cerium hexaboride (Pm-3m)
functional: optB86b-vdW
lattice constant a: 4.112 Å
experiment: a = 4.141 Å (cubic hexaboride)

NbSe3 (P21/m)
functional: r2SCAN+rVV10
lattice constant a: 10.087 Å
lattice constant b: 3.495 Å
lattice constant c: 15.586 Å
cell angle β: 108.17 degrees

Cu2La (P6/mmm)
functional: vdW-DF3-opt2
lattice constant a: 4.308 Å
lattice constant c: 3.804 Å
experiment: a = 4.346, c = 3.807 Å (diffraction)

chalcopyrite CuGaS2 (I-42d)
functional: SCAN
lattice constant a: 5.306 Å
lattice constant c: 10.508 Å
experiment: a = 5.36 Å (298 K)

ilmenite sodium bismuthate
functional: PBEsol
lattice constant a: 5.599 Å
lattice constant c: 16.019 Å
experiment: a = 5.567, c = 15.989 Å (ilmenite, powder neutron diffraction)

CdI2-type titanium dichloride (P-3m1)
functional: r2SCAN
lattice constant a: 3.612 Å
lattice constant c: 6.143 Å
experiment: a = 3.561, c = 5.875 Å

scheelite-type barium tungstate
functional: HSE06
remark: without LO-TO splitting
highest zone-center phonon: 959 cm⁻¹
experiment: highest zone-centre phonon 924 cm⁻¹ (scheelite, tetragonal, powder, Raman)

α-NiS (P63/mmc)
functional: LAK
lattice constant a: 3.531 Å
lattice constant c: 5.585 Å
experiment: a = 3.439, c = 5.348 Å (NiAs type, form stable above 485 C)

rhombohedral bismuth triiodide, structure from r2SCAN with the rVV10 vdW correction
functional: mBJ
calculated band gap: 2.88 eV
experiment: band gap 1.7 eV (direct)

ilmenite (iron(II) titanate), lattice parameters and atomic positions from r2SCAN+U
functional: LC-ωPBE
calculated least direct gap: 8.31 eV

hcp lutetium
functional: optB86b-vdW
longitudinal speed of sound: 3.04 km/s
transverse speed of sound: 1.82 km/s
Debye temperature: 198 K
experiment: longitudinal speed of sound 2.765 km/s (293 K), transverse speed of sound 1.574 km/s (293 K), Debye temperature 185 K (0 K, from elastic constants)

CoLaGe3 (I4mm)
functional: vdW-DF2
magnetic moment: 0.00 μB per atom